{"formula": "WSTe", "sg": "F-43m", "xc": "PBEsol", "remark": "without LO-TO splitting", "top optical phonon [cm-1]": 419}
{"formula": "YRu₂P₂", "sg": "I4/mmm", "xc": "PET-OMAD-S (machine-learned potential)", "remark": "without LO-TO splitting", "top optical phonon [cm-1]": 450}
{"formula": "AgAl3", "sg": "R-3m", "xc": "PBEsol", "remark": "without LO-TO splitting", "top optical phonon [cm-1]": 316}
{"formula": "cubic NbN", "xc": "PBEsol", "remark": "without LO-TO splitting", "top optical phonon [cm-1]": 406}
{"formula": "hawleyite (CdS)", "case": "+2.4% uniaxial deformation along [111]", "xc": "PBEsol", "remark": "without LO-TO splitting", "top optical phonon [cm-1]": 230, "measured": "CdS (F-43m): highest zone-centre phonon = 246 cm⁻¹ (film, 4.1 nm, 100 K, in situ resonant Raman)"}
{"formula": "Al2PSb", "sg": "R3m", "xc": "PBEsol", "remark": "without LO-TO splitting", "top optical phonon [cm-1]": 414}
{"formula": "Hg3STe2", "sg": "I-4m2", "xc": "Stillinger-Weber (force field)", "remark": "without LO-TO splitting", "top optical phonon [cm-1]": 327}
{"formula": "TiWAl₂", "sg": "P4/mmm", "xc": "r²SCAN", "remark": "without LO-TO splitting", "top optical phonon [cm-1]": 320}
{"formula": "CdSnF₆", "sg": "R-3", "xc": "PBEsol", "remark": "without LO-TO splitting", "top optical phonon [cm-1]": 584}
{"formula": "rock-salt LiBr", "sg": "Fm-3m", "case": "at 15 GPa", "xc": "PBEsol", "remark": "without LO-TO splitting", "top optical phonon [cm-1]": 354, "measured": "LiBr (Fm-3m): highest zone-centre phonon = 171 cm⁻¹ (film, 295 K, far-infrared transmission minimum)"}
{"formula": "HfNbB₂", "sg": "R-3m", "xc": "SevenNet-0 (machine-learned potential)", "remark": "without LO-TO splitting", "top optical phonon [cm-1]": 581}
{"formula": "NaCl-type BaO", "case": "P = 6 GPa", "xc": "PBEsol", "remark": "doubtful; without LO-TO splitting", "top optical phonon [cm-1]": 117, "measured": "BaO (Fm-3m) at ambient pressure: highest zone-centre phonon = 146 cm⁻¹ (infrared TO mode)"}
{"formula": "MgZn2Se2Te", "sg": "P3m1", "xc": "PET-OMAD-S (machine-learned potential)", "remark": "without LO-TO splitting", "top optical phonon [cm-1]": 278}
{"formula": "Ti₂MoRu", "sg": "P4/mmm", "xc": "r²SCAN", "remark": "without LO-TO splitting", "top optical phonon [cm-1]": 331}
{"formula": "WMoC", "sg": "I41md", "xc": "r²SCAN", "remark": "without LO-TO splitting", "top optical phonon [cm-1]": 727}
{"formula": "TiWN", "sg": "P3m1", "xc": "r²SCAN", "remark": "without LO-TO splitting", "top optical phonon [cm-1]": 597}